GW (G₀W₀@PBE) gives B1 BaTe (-4.5% uniaxial strain along [111], other dimensions held) a calculated energy gap of 2.29 eV.
DFT (PBE) gives SnGe4Se2Te3 [I4mm] an a of 4.232 angstrom, a cell length c of 30.89 angstrom, a ρ_calc of 5.703 g/cm^3 and a nearest-neighbor distance averaged over all atoms of 2.753 angstrom.
DFT-LDA predicts that Cs2AuInCl6 [Pmn21] (at 8 GPa) has a calculated smallest valence-to-conduction band gap at the same k-point of 1.112 eV.
In the lab, NiCl2 (R-3m) shows a density of 3.55 g/cm³ (hexagonal, 298 K) and a = 3.48 Å. rev-vdW-DF2 predicts that CdCl2-type NiCl2 [R-3m] has a ρ_calc of 3.722 g/cm^3, a nearest-neighbor distance averaged over all atoms of 2.383 angstrom, an a of 3.448 angstrom, a cell length c of 16.84 angstrom and an average distance from the Cl site to its 3 nearest neighbors of 2.383 angstrom.
DFT (PBE) predicts that Pb3HfTi2O9 [P-3m1, no. 164] (-3% biaxial strain in the (10-10) plane) has a cell length c of 6.857 angstrom, a ρ_calc of 9.025 g/cm^3, a nearest-neighbor distance averaged over all atoms of 2.109 angstrom, a shortest Hf–neighbor distance in the first coordination shell of 2.062 angstrom, a longest Hf bond length in the first coordination shell of 2.075 angstrom and a perpendicular strain ε_⊥ along the (10-10) normal of 2.207 %.
r2SCAN meta-GGA gives ScTaP2Cl2 [R-3m] a DOS within ~0.2 eV of E_F of 0.485 states/eV per atom.
PBE0@PBE gives AlB5N6 [Amm2, no. 38] (at 2 GPa) a calculated smallest valence-to-conduction band gap at the same k-point of 5.423 eV.
DFT (PBE) predicts that InGaAl2O6 [Cm, no. 8] (-0.5% uniaxial strain along [100]) has an a of 11.40 angstrom, a unit-cell parameter b of 3.165 angstrom, a cell length c of 6.807 angstrom, a ρ_calc of 4.803 g/cm^3, a nearest-neighbor distance averaged over all atoms of 1.850 angstrom and a shortest O–neighbor distance in the first coordination shell of 1.747 angstrom.
r2SCAN+D4 predicts that Mg2SbTe2 [P63/mmc, no. 194] has a formation enthalpy of -0.36 eV atom⁻¹.
DFT-LDA predicts that ordered W0.5Mo0.5Te2 [P-6m2, no. 187] has an atomic volume of 23.8 A^3/atom.
HSE06@PBE predicts that InZnSiN3 [Cc, no. 9] (-1.2% biaxial strain in the (001) plane) has a calculated smallest valence-to-conduction band gap at the same k-point of 3.254 eV.
WC predicts that inverse perovskite Sc3AlN has a DOS within ~0.2 eV of E_F of 0.459 states/eV per atom.